First-principles data

Ga2InP3 [Imm2] | DFT (PBEsol) | mean atomic volume: 22 A^3/atom
FeVSb [F-43m] | DFT (PBEsol) | mean atomic volume: 16 A^3/atom
MoNbS4 [P-6m2] | GFN1-xTB (tight binding) | mean atomic volume: 17 A^3/atom
Zn2NiPt [Pmmm] | PET-OMat-S (machine-learned potential) | mean atomic volume: 13 A^3/atom
NiCoHfSi2 [P4/nmm] | DFT (PBEsol) | mean atomic volume: 13 A^3/atom
In2GaAlN4 [Pm] | MACE-MPA-0 (machine-learned potential) | mean atomic volume: 13 A^3/atom
Ru3NiSi8 [Pm-3m] | DFT (PBE) | mean atomic volume: 15 A^3/atom
L11 PtCo [R-3m] | DFT (PBE) | mean atomic volume: 14 A^3/atom [lab value: PtCo (P4/mmm): volume = 13.34 Å³/atom (diffraction)]
AlZrHf3ScN2 [P3m1] | DFT (PBEsol) | mean atomic volume: 17 A^3/atom
TaPtSe4 [C2/c] | PBE+D3(BJ) | mean atomic volume: 21 A^3/atom
LaFeO3 [Pm-3m] | DFT (LDA) | mean atomic volume: 11 A^3/atom [lab value: LaFeO3 (Pnma): volume = 12.11 Å³/atom (diffraction)]
Ti2ZrN3 [P-3m1] | PET-OMAD-S (machine-learned potential) | mean atomic volume: 10 A^3/atom
Ta2O5 [Cmmm] | PET-OMat-S (machine-learned potential) | mean atomic volume: 14 A^3/atom [lab value: Ta2O5 (Pmmm): volume = 12.73 Å³/atom (diffraction)]
purple gold (AuAl2) | PET-OMAD-S (machine-learned potential) | mean atomic volume: 18 A^3/atom [lab value: volume = 18.00 Å³/atom (diffraction)]
aluminium antimonide | DFT (LDA) | mean atomic volume: 28 A^3/atom [lab value: volume = 28.86 Å³/atom (diffraction)]
NbSi3C4 [R3m] | DFT (PBEsol) | mean atomic volume: 11 A^3/atom
In3Sc4GdO12 [P3m1] | MACE-MPA-0 (machine-learned potential) | mean atomic volume: 12 A^3/atom
titanium(IV) oxide [Pnma] | DFT (PBEsol) | mean atomic volume: 17 A^3/atom [lab value: TiO2 (P42/mnm): volume = 10.39 Å³/atom (diffraction)]
ordered Sn0.375Ge0.625 [P-43m] | DFT (r2SCAN) | mean atomic volume: 27 A^3/atom
In3GaSb4 [Pm] | DFT (PBEsol) | mean atomic volume: 33 A^3/atom
CdZnS2 [P3m1] | Stillinger-Weber (force field) | mean atomic volume: 22 A^3/atom
SnHfO4 [P2/c] | MACE-MPA-0+D3(BJ) (machine-learned potential) | mean atomic volume: 14 A^3/atom
Re2WMoTe8 [Pm] | PBE+D3(BJ) | mean atomic volume: 24 A^3/atom
AlMg [R-3m] | PET-OMat-S (machine-learned potential) | mean atomic volume: 19 A^3/atom
InAlPSb [P3m1] | SevenNet-0 (machine-learned potential) | mean atomic volume: 27 A^3/atom
ilmenite cadmium metastannate [R-3] | MACE-MPA-0 (machine-learned potential) | mean atomic volume: 14 A^3/atom
γ-copper monobromide [F-43m] | PET-MAD-S 1.6 (machine-learned potential) | mean atomic volume: 23 A^3/atom [lab value: volume = 23.09 Å³/atom (diffraction)]
Re2SbS2 [P21/m] | MACE-MPA-0 (machine-learned potential) | mean atomic volume: 19 A^3/atom
Pd4Se [P-421c] | DFT (PBEsol) | mean atomic volume: 15 A^3/atom
In2Ga3AlAs6 [C2] | PET-MAD-S 1.6+D3(BJ) (machine-learned potential) | mean atomic volume: 24 A^3/atom
Zn2CuNi [Pmmm] | DFT (PBEsol) | mean atomic volume: 12 A^3/atom
In5Ag2 [C2/m] | DFT (r2SCAN) | mean atomic volume: 23 A^3/atom